Simulation summary

| crystal | space group | system | functional | remark | result | observed |
|---|---|---|---|---|---|---|
| Sn7S5Se2 | R-3m | - | TM | - | calculated band gap 0.00 eV | - |
| AlAsO4 | P21 | - | r2SCAN meta-GGA | - | calculated band gap 2.10 eV | - |
| CsMnBiCl6 | P312 | - | TASK | - | largest spin moment on one atom 4.620 μB | - |
| ZrMoCSi | R3m | external pressure of 3 GPa | r2SCAN meta-GGA | - | volume 14.3 Å³/atom | - |
| AlTiO3 | R-3 | biaxially strained by +1.5% in the (0001) plane | r2SCAN meta-GGA | - | strain normal to the (0001) plane -1.107 % | - |
| SnIn2Pt6Sb | P-6m2 | - | SevenNet-0 (machine-learned potential) | - | formation energy -0.38 eV/atom | - |
| C4H12Br4FeP | F-43m | - | DFT-LDA | - | largest spin moment on one atom 3.564 μB | - |
| TlFe2Se2 | I4/mmm | - | r²SCAN-L | - | density of states within about 0.2 eV of the Fermi level 0.412 states/eV per atom; spin polarisation near the Fermi level 41.74 %; largest spin moment on one atom 2.713 μB | - |
| Ru3W | Pm-3m | - | rev-vdW-DF2 | - | density of states within about 0.2 eV of the Fermi level 0.893 states/eV per atom; mean Fermi velocity 4.950 10⁵ m/s | - |
| InAuSe2 | R-3m | - | r2SCAN meta-GGA | - | volume 22.2 Å³/atom | - |
| ZrIrGa5 | P4/mmm | - | r2SCAN meta-GGA | - | volume 17.0 Å³/atom | - |
| NiCo2TiSi4 | Pm | - | DFT (PBEsol) | - | lattice constant a 5.604 Å; lattice constant b 2.858 Å; lattice constant c 6.158 Å; density 5.674 g/cm³; mean distance to the nearest neighbour 2.323 Å; β of the conventional cell 91.80 ° | - |
| Al3AgNi2 | P3m1 | - | r²SCAN+rVV10 | - | density of states within about 0.2 eV of the Fermi level 0.409 states/eV per atom | - |
| TiCo4Pt | F-43m | -1.5% biaxial strain in the (111) plane | OFR2 | doubtful | net magnetic moment 0.92 μB/atom | - |
| CoMgK2H6 | P-3m1 | - | rev-vdW-DF2+SOC | - | density of states within about 0.2 eV of the Fermi level 0.305 states/eV per atom | - |
| Ti2TaSe4Te2 | P3m1 | - | r²SCAN+D3(BJ) | - | volume 24.5 Å³/atom | - |
| AuPF6 | F-43m | - | HSE06 hybrid DFT | - | calculated band gap 3.33 eV | - |
| VCr3MgS8 | R3m | - | HSE12 | - | calculated band gap 0.74 eV | - |
| NiCaO3 | Pm-3m | - | MACE-MPA-0 (machine-learned potential) | - | volume 11.0 Å³/atom | - |
| AlIn5P3Sb3 | P3m1 | - | r2SCAN meta-GGA | - | volume 29.3 Å³/atom | - |
| Ga2SSeTe | Pm | - | N12-SX | - | calculated band gap 1.13 eV | - |
| Ta5Sc | Cm | external pressure of 1 GPa | r²SCAN+SOC | - | density of states within about 0.2 eV of the Fermi level 0.977 states/eV per atom | - |
| Ti2WS2Se4 | P3m1 | - | HSE06+D3(BJ) | - | calculated band gap 0.27 eV | - |
| ReTa4Te10 | Cm | - | HSE06 hybrid DFT | - | calculated band gap 0.00 eV | - |
| AuSrO2 | C2/m | - | WC | - | calculated band gap 1.52 eV | - |
| Hf2Sn | I4/mmm | +3% biaxial strain in the (001) plane | HSE06 hybrid DFT | - | calculated band gap 0.00 eV | - |
| thortveitite-type indium pyrosilicate | - | -1% uniaxial deformation along [001] | DFT (PBEsol) | without LO-TO splitting | highest zone-center phonon frequency 1135 cm-1 | unstrained In2Si2O7 (C2/m): highest zone-centre phonon = 1175 cm⁻¹ (infrared spectroscopy) |
| Sn2H6Cl5SeTa | Cmc21 | - | DFT-LDA | doubtful: it includes the strain energy of another functional's geometry | formation energy -0.54 eV/atom | - |
| PdCo2Pt | P3m1 | - | PBEsol+DMFT | - | largest lasting moment of a d shell in the paramagnet 1.242 μB; largest instantaneous moment of a d shell 1.780 μB; mass enhancement of the quasiparticles 2.685 | - |
| strontium orthogermanate (Sr2GeO4) | Fddd | -0.8% uniaxial deformation along [100] | DFT (PBEsol) | doubtful | hole mass (harmonic mean over directions) 1.756 m_e | - |
| MnCs2F5 | P4/mmm | - | DFT (PBEsol) | not the ground state | formation energy -2.71 eV/atom | - |
| OsLa2LiO6 | P21/c | - | BEEF-vdW | - | largest spin moment on one atom 1.970 μB | ordered moment = 1.81 μB (powder, for Os, 3.5 K, neutron diffraction) |